rock-salt HfN [Fm-3m]
functional: DFT-r2SCAN
V/N: 11.5 Å^3/atom
expt.: volume 11.53 Å³/atom (diffraction)

Pb₈ThTi₇O₃₂ (lead thorium titanium oxide) [Fmm2]
functional: DFT-HSE06
V/N: 12.4 Å^3/atom

V₂Cu intermetallic [Immm], no spin
functional: DFT-r2SCAN
V/N: 12.9 Å^3/atom

Cu₂ZnGeTeS₃ [P1]
functional: DFT-r2SCAN
V/N: 20.4 Å^3/atom

Sc₈C₃NCl₄ [R3̄m], no spin
functional: DFT-r2SCAN
V/N: 15.6 Å^3/atom

Eu₃(BO₃)₂ [C2/c]
functional: DFT-r2SCAN
V/N: 13.5 Å^3/atom
expt.: Eu3(BO3)2 (R-3c): volume 13.54 Å³/atom (diffraction)

SrHgS₂ (strontium mercury sulfide) [C2/m]
functional: HSEsol
V/N: 29.9 Å^3/atom

KZnP (potassium zinc phosphide) [P6₃/mmc]
functional: r²SCAN+rVV10
V/N: 23.7 Å^3/atom
expt.: volume 24.48 Å³/atom (diffraction)

Nb₅Cu intermetallic [Cmmm]
functional: DFT-r2SCAN
V/N: 17.0 Å^3/atom

Sr₇MgAl₁₆Si₁₆O₆₄ [P1], no spin
functional: DFT-r2SCAN
V/N: 13.5 Å^3/atom

MgRhSn₄ intermetallic [I4/mcm]
functional: DFT-r2SCAN
V/N: 22.4 Å^3/atom

Hf₃Cu₄Ge₂ (hafnium copper germanide) [P6̄2m]
functional: DFT-r2SCAN
V/N: 15.3 Å^3/atom

TiAs (titanium arsenide) [Fm3̄m]
functional: DFT-r2SCAN
V/N: 17.4 Å^3/atom

zinc-blende CaO
functional: DFT-HSE06
V/N: 17.7 Å^3/atom
expt.: CaO (Fm-3m): volume 13.95 Å³/atom (298 K, diffraction)

Cu₈Mg₄Ge₄PTe₁₅ [Cm]
functional: HSEsol
V/N: 27.0 Å^3/atom

HfSe5 [Cmcm]
functional: r²SCAN+rVV10
V/N: 26.0 Å^3/atom